[HSE06 hybrid DFT] Au2Cs2P2S6 (C2/m, no. 12): theoretical direct band gap = 2.72 eV, theoretical energy gap including spin-orbit interaction = 2.66 eV, theoretical smallest direct gap including spin–orbit coupling (SOC) = 2.66 eV
[HSE06 hybrid DFT] IrNbSe4 (Cm, no. 8): theoretical direct band gap = 0.82 eV, theoretical energy gap including spin-orbit interaction = 0.58 eV, theoretical smallest direct gap including spin–orbit coupling (SOC) = 0.74 eV
[HSE06 hybrid DFT] MnLiHP2O7 (P-1, no. 2): theoretical direct band gap = 5.45 eV
[r2SCAN+U] Fe2Sr3O6 (R-3c, no. 167): theoretical direct band gap = 1.64 eV
[r2SCAN+rVV10] Sr2Na4GeP4 (Cc, no. 9): theoretical direct band gap = 0.90 eV
[HSE06 hybrid DFT] RhEuSr2O6 (P2_1/c, no. 14): theoretical direct band gap = 0.92 eV
[HSE06 hybrid DFT] V3K3O8 (P-3m1, no. 164): theoretical direct band gap = 2.84 eV
[HSE06 hybrid DFT] 1T-HfS2: theoretical direct band gap = 2.78 eV, theoretical energy gap including spin-orbit interaction = 1.85 eV, theoretical smallest direct gap including spin–orbit coupling (SOC) = 2.77 eV [experimental value: band gap 2.02 eV (300 K, transmittance and thermoreflectance)]